First-principles data

At the MACE-MPA-0 (machine-learned potential) level, cesium rubidium indium bromide (CsRbIn2Br4) [C2, no. 5] (remark: doubtful: it relaxed to a cell whose proportions differ from the given one's by over 8%) shows a mean atomic volume of 45 Å³ per atom.

At the PBEsol level, substitutional platinum on the germanium site in manganese gallium germanide (MnGaGe) [P4/nmm, no. 129] (site fraction 1/8) shows a DOS within ~0.4 eV of E_F of 0.492 states/eV per atom, an electron spin polarization in an energy window around E_F of -20.79 %, a net μ_spin per cell of 15.15 Bohr magnetons and a largest local magnetic moment (spin contribution) of 2.037 Bohr magnetons.

At the HSE06 level, substitutional vanadium on the sulfur site in monazite-type calcium sulphate [P2_1/c, no. 14] (site fraction 1/4) shows a unit-cell parameter a of 6.513 Å, a unit-cell parameter b of 6.947 Å, a lattice constant c of 8.192 Å, a doped-site bond distance d_avg, averaged over the 4 nearest neighbours of 1.705 Å and a volumetric strain based on volume per atom of 3.453 %.

According to PET-MAD-S 1.6 (machine-learned potential), Zn substituting for Al (site 2 of 5) in La2AgAl7 [P-4m2] (1 in 28) has an energy of substitution of -0.1 eV.

According to rev-vdW-DF2, an ultrathin sheet of SnGeSb4Te8 [C2/m, no. 12] (2 ML) has an electron band mass of 0.10 m0.

According to HSE12s, the (010) surface of Mg8Au3Bi2 [Cmmm] (21.9 Å film) has a DOS within ~0.2 eV of E_F of 0.243 states/eV per atom.

At the HISS level, the (100) surface plane of intermetallic CaRuSn [P4/nmm, no. 129] (13.5 Å thick film) shows a DOS within ~0.2 eV of E_F of 0.291 states/eV per atom.

At the r2SCAN level, a neutral tantalum vacancy defect in tantalum cobalt silicide (TaCoSi) [Pnma, no. 62] (24-site supercell) shows a DOS within ~0.4 eV of E_F of 0.575 states/eV per atom.

According to r2SCAN, a neutral yttrium vacancy defect in barium yttrium zinc germanide (BaYZn2Ge2) [P6_3/mmc, no. 194] (36-atom simulation cell, with respect to the elemental phases) has a formation enthalpy of 3.2 eV.

At the PBEsol level, neutral interstitial gallium in indium gallium aluminum nitride (InGa6AlN8) [F-43m, no. 216] (32-site supercell) shows a largest atomic shift in the host crystal of 0.686 Å.

At the r2SCAN+SOC level, the (110) surface of Ba2GaSn6 [Fm-3m] (14.4 Å film) (remark: doubtful: it includes the strain energy of another functional's geometry) shows a surface energy γ of 0.4 J/m2.

According to r2SCAN, Cd4Zn2Se3Te3 [P3m1] has a unit-cell parameter a of 4.374 Å and a lattice constant c of 21.58 Å.

At the HISS level, a (100) surface slab of intermetallic Co3PtPd2 (around 11 Å in thickness, indices relative to the ordered structure's axes, outermost Pd exchanged for Ir) shows a work function Φ of 4.9 eV.

At the PBEsol level, Ti4RuPd [P4/mmm] shows a mean atomic volume of 15 Å³ per atom.

According to r2SCAN, a neutral C vacancy (site 1 of 2) in Zr6C3N2 [C2/m] (33-atom cell) has an avg. 1NN radial relaxation around the defect (+ outward, − inward) of 0.064 Å and a largest atomic shift in the host crystal of 0.072 Å.

At the HSE06 level, the (110) surface plane of gallium aluminum phosphide (GaAl2P3) [C222_1, no. 20] (10.4 Å thick film) shows a calculated bandgap energy of 1.5 eV.

At the HISS level, Ga2In3As2Sb3 [R3m, no. 160] shows a calculated bandgap energy of 0.2 eV.

At the r2SCAN level, the (010) surface plane of ordered Zr0.5Ti1.5N [Amm2, no. 38] (3.5 Å thick film) shows a work function Φ of 3.8 eV.

According to MACE-MPA-0 (machine-learned potential), orthorhombic YFeO3 [Pnma] has a mean atomic volume of 12 Å³ per atom. In the lab, it shows a volume of 11.19 Å³/atom (diffraction).

According to r2SCAN, Cr substituting for Al in Ti3Al [P63/mmc] (1 in 6) has a unit-cell parameter a of 5.748 Å, a lattice constant c of 4.638 Å, a doped-site bond distance d_avg, averaged over the 12 nearest neighbours of 2.854 Å and a volumetric strain based on volume per atom of 0.178 %.

According to r2SCAN, a neutral Al-on-Ga antisite (site 2 of 3) in InGa3Al4N8 [P1] (32-atom cell, from the pure elements) has a formation enthalpy of -2.0 eV.

According to r2SCAN, a neutral Mg-on-In antisite (site 1 of 2) in Mg3In2SnO8 [Cm] (28-atom cell) has a net μ_spin per cell of 1 Bohr magnetons and a largest local magnetic moment (spin contribution) of 0.195 Bohr magnetons.

According to r2SCAN+SOC, the (100) surface plane of titanium gallium nitride (Ti3GaN) [P4/mbm, no. 127] (8.5 Å thick film) has a calculated bandgap energy of 0.0 eV.

At the PBEsol level, Sc3GeS2 [P-3m1, no. 164] shows a C33 of 148.0 GPa, a C44 of 79.07 GPa and a Poisson's ratio from the Hill-averaged bulk and shear moduli of 0.261.